| crystal | symmetry | lab value | theory | remark | E_form [eV atom⁻¹] |
|---|---|---|---|---|---|
| Pd2In | C2/m, #12 | Pd2In (Pnma): formation enthalpy -181.2 kJ/mol (powder, 320 K, liquid-tin solution calorimetry) | BEEF-vdW | doubtful: it includes the strain energy of another functional's geometry | -0.5 |
| Sn2SiGeS4Se4 | P1, #1 | - | BEEF-vdW | doubtful: it includes the strain energy of another functional's geometry | -0.3 |
| BaAuSn | P63/mmc | - | MS-PBEl | doubtful: it includes the strain energy of another functional's geometry | -0.8 |
| Sr2SO5 | C2 | - | r²SCAN | - | -1.8 |
| Ta3NbC | C2/m, #12 | - | PET-OMat-S (machine-learned potential) | - | -0.3 |
| RuCo3 | P-6m2, #187 | - | optPBE-vdW | doubtful: it includes the strain energy of another functional's geometry | 0.1 |
| Ga2AlB2P5 | Cm, #8 | - | HSE | - | -0.4 |
| HfTa2C2 | Immm, #71 | - | HSE | doubtful: it includes the strain energy of another functional's geometry | -0.8 |